Computed values

cubic hafnium(IV) nitride by SCAN → ΔE$_{f}$ -1.75 eV per atom
mercury chromium selenide [Fd$\bar{3}$m, no. 227] by optB88-vdW → ΔE$_{f}$ -0.45 eV per atom
hexagonal Sc$_{3}$In [P6$_{3}$/mmc, no. 194] by revPBE → ΔE$_{f}$ -0.29 eV per atom
AuCd-type MoPt by B3LYP → ΔE$_{f}$ -0.33 eV per atom
potassium ferrite [Pbca, no. 61] by PBE0 → ΔE$_{f}$ -1.79 eV per atom; vs observed: formation enthalpy -691 kJ/mol (298 K, thermochemical tables)
Cs$_{2}$ZnGe$_{3}$Te$_{8}$ [P2$_{1}$2$_{1}$2$_{1}$, no. 19] by PBE+D3 → ΔE$_{f}$ -0.37 eV per atom
Lu$_{5}$Si$_{3}$ [P6$_{3}$/mcm, no. 193] by revPBE+D3 → ΔE$_{f}$ -0.77 eV per atom
tungsten tetraboride [P6$_{3}$/mmc, no. 194] by DFT (r2SCAN) → ΔE$_{f}$ -0.24 eV per atom
B2 cobalt aluminide by BEEF-vdW, with its ensemble's spread → ΔE$_{f}$ -0.58 eV per atom; vs observed: formation enthalpy -110 kJ/mol, or -0.56 eV/atom (thermochemical measurement)
RhGa$_{3}$ [P4$_{2}$/mnm, no. 136] by optB88-vdW → ΔE$_{f}$ -0.38 eV per atom; vs observed: formation enthalpy -179.6 kJ/mol, or -0.4654 eV/atom (powder, high-temperature direct synthesis calorimetry)
Ba$_{2}$YInTe$_{5}$ [Cmc2$_{1}$, no. 36] by vdW-DF-cx → ΔE$_{f}$ -1.34 eV per atom
CuAl2-type dimanganese boride by SCAN → ΔE$_{f}$ -0.29 eV per atom; vs observed: formation enthalpy -91.6 kJ/mol, or -0.316 eV/atom (tetragonal, 298 K)
zinc-blende BeSe [F-43m] by vdW-DF-cx → ΔE$_{f}$ -0.83 eV per atom
KOH [P21/c] by vdW-DF2 → ΔE$_{f}$ -1.49 eV per atom; vs observed: KOH (P21/m): formation enthalpy -424.8 kJ/mol (298 K)
monoclinic Cu$_{6}$Sn$_{5}$ by HSE06, corrected for spin-orbit coupling → ΔE$_{f}$ -0.02 eV per atom; vs observed: formation enthalpy -77.4 kJ/mol (η', 298 K)
Tb$_{4}$GaSbS$_{9}$ [Aea2, no. 41] by rev-vdW-DF2 → ΔE$_{f}$ -1.67 eV per atom